Calculated properties

According to SCAN, the (11-20) surface of MoIr [P-6m2] (9.6 Å film) has a work function φ of 4.6 eV.
According to GGA-PBEsol, the (100) surface of Fe5Ni2 [C2/m] (8.2 Å film) has an average nearest-neighbor distance ⟨dNN⟩ of 2.390 angstrom, a vertical distance between the film's topmost and bottommost nuclei of 7.200 angstrom and a minimum interatomic distance of 2.338 angstrom.
At the GGA-PBE level, the (10-10) surface of Nb2C [P-3m1] (13.6 Å film) shows a work function φ of 3.3 eV.
According to DFT-LDA, a 2D sheet of rhombohedral antimony tritelluride (1 layer) has an effective mass of electrons of 0.09 m₀.
At the PBE+U level, neutral antimony on the manganese site (Sb_Mn) (site 2 of 2) in rhombohedral BiMn2O6Sb [R3, No. 146] (30-atom cell) shows a total spin moment per cell of 22 Bohr magnetons and a highest spin magnetic moment among all atomic sites of 4.397 Bohr magnetons.
At the GGA-PBEsol level, cubic nickel [Fm-3m, No. 225] (remark: doubtful) shows a magnetization M of 0.6 μB/atom. Experiment gives it a saturation moment per atom of 0.61 μB (fcc, 0 K).
At the GGA-PBEsol level, dhcp aluminium(0001) surface (16.6 Å film) shows a surface energy per unit area of 1.0 J/m2. When Al (Fm-3m) is measured, the mean surface energy is 0.98 J/m² (solid-vapor surface).
According to GGA-PBEsol, marcasite sodium hyperoxide(010) surface (5.6 Å film) has a computed band gap of 0.0 eV.
According to DFT-LDA, hexagonal GaRu3(0001) surface [P63/mmc, No. 194] (6.5 Å film) (remark: doubtful: it includes the strain energy of another functional's geometry) has a surface energy per unit area of 2.1 J/m2.
At the MS2 level, monoclinic ordered Ga0.8Al0.2As(11-20) surface [Cm, No. 8] (4.0 Å film) (remark: doubtful: it includes the strain energy of another functional's geometry) shows a surface energy per unit area of 0.6 J/m2.
According to GGA-PBE, monoclinic Cd5HgSe3Te3(010) surface [Cm, No. 8] (6.7 Å film) (remark: doubtful: it includes the strain energy of another functional's geometry) has a surface energy per unit area of 0.2 J/m2.
At the rev-vdW-DF2 level, monoclinic lead(II) selenite [P21/m, No. 11] shows a lattice parameter a of 4.522 angstrom, a b lattice parameter of 5.563 angstrom, a c-axis lattice parameter of 6.615 angstrom, a crystallographic density Dx of 6.959 g/cc, an average nearest-neighbor distance ⟨dNN⟩ of 1.892 angstrom and an interaxial angle β in the conventional cell of 106.6 °. As measured, PbSeO3 (P21/m) has a = 4.544, b = 5.514, c = 6.634 Å (single crystal, single-crystal X-ray diffraction, on the paper's own axes) and a density of 7 g/cm³ (monoclinic, 298 K).
According to DFT-LDA, the (001) surface of ZrGe [Pnma] (10.8 Å film) has a computed band gap of 0.0 eV. Measurements on bulk ZrGe (Pnma) find a band gap of 0 eV (metallic, no gap).
According to GGA-PBEsol, hexagonal NbP3Ta2 [P-62m, No. 189] has a frequency of the lowest Γ-point optical mode (negative values denote imaginary frequencies) of 143.2 cm-1.
According to RPBE, tetragonal CrRu2Zr(110) surface [P4/mmm, No. 123] (6.7 Å film) (remark: doubtful: it includes the strain energy of another functional's geometry) has a surface energy per unit area of 2.0 J/m2.
At the r²SCAN level, a thin (010)-oriented layer of BFeNi (about 8 Å thick ({100} on the underlying tetragonal axes), with Co for the outermost Fe) shows a DOS near EF (about ±0.2 eV) of 0.481 states/eV per atom, a degree of spin polarisation around EF of -50.98 % and a highest spin magnetic moment among all atomic sites of 2.454 Bohr magnetons.
According to HSEsol, rhombohedral CaN2ScTl [R3m, No. 160] has a computed direct gap Eg,dir of 2.882 eV.
At the rev-vdW-DF2 level, orthorhombic ordered Ge0.25Si0.75(010) surface [Imm2, No. 44] (6.4 Å film, hydrogen-capped) shows an ionisation energy of 4.8 eV.
At the DFT-LDA level, B substituting for C in Mo3CP2 [R32] (1 in 4) shows a DOS near EF (about ±0.4 eV) of 0.416 states/eV per atom.
According to HSE06@PBE, B1 table salt(001) surface (5.6 Å film) has a computed direct gap Eg,dir of 6.378 eV. Experiment gives bulk NaCl (Fm-3m) a band gap of 8.97 eV.
According to GGA-PBE, trigonal AgAl3Cu [P3m1, No. 156] has a DOS near EF (about ±0.2 eV) of 0.303 states/eV per atom.
According to GGA-PBEsol, a silver dopant on a cadmium site (Ag_Cd) in trigonal ordered Mg0.5Cd0.5S0.5Se0.5 [P3m1, No. 156] (1 in 9) has an energy of substitution of 2.2 eV.
According to GGA-PBEsol, a thin (001)-oriented layer of Au2Ti (about 13 Å thick, with Ag for the outermost Au) has a DOS near EF (about ±0.2 eV) of 1.056 states/eV per atom and a highest spin magnetic moment among all atomic sites of 0.552 Bohr magnetons.
According to GGA-PBE, rhombohedral CoPd [R-3m, No. 166] has a magnetization M of 1.1 μB/atom. Experimentally, CoPd (Fm-3m) has a saturation moment per atom of 1.16 μB (extrapolated to 0 K and infinite field, magnetic induction).
At the AM05 level, a neutral nitrogen monovacancy (V_N) (next to 1 Nb and 4 Ti) in hexagonal CNNbTi [P-6m2, No. 187] (36-atom cell) shows a DOS near EF (about ±0.4 eV) of 0.480 states/eV per atom.
At the DFT-LDA level, the (11-20) surface of LiBSe2 [P3m1] (8.8 Å film) shows an average nearest-neighbor distance ⟨dNN⟩ of 2.085 angstrom, a vertical distance between the film's topmost and bottommost nuclei of 8.924 angstrom and a minimum interatomic distance of 1.874 angstrom.
According to r²SCAN, ZrAg [R-3m] has a lattice parameter a of 2.999 angstrom and a c-axis lattice parameter of 15.39 angstrom.
At the DFT-LDA level, orthorhombic AlGeY(100) surface [Cmcm, No. 63] (8.1 Å film) (remark: doubtful: it includes the strain energy of another functional's geometry) shows a surface energy per unit area of 1.4 J/m2.
At the PBE+D3 level, a neutral native sulfur interstitial (S_i) in rhombohedral ordered SnS1.75Se0.25 [R3m, No. 160] (24-atom cell, from the pure elements) (remark: doubtful: it includes the strain energy of another functional's geometry) shows an energy of formation of 0.9 eV.
At the PET-OMat-S (machine-learned potential) level, full-Heusler Co2SnZr(110) surface (4.4 Å film) shows a surface energy per unit area of 1.4 J/m2.
At the GGA-PBEsol level, Sb substituting for Sn in a sheet of SnO (25% Sb) shows a work function φ of 2.9 eV.
At the r²SCAN level, cubic ordered Sc0.25Al0.75N [Pm-3m, No. 221] shows a lattice parameter a of 4.190 angstrom.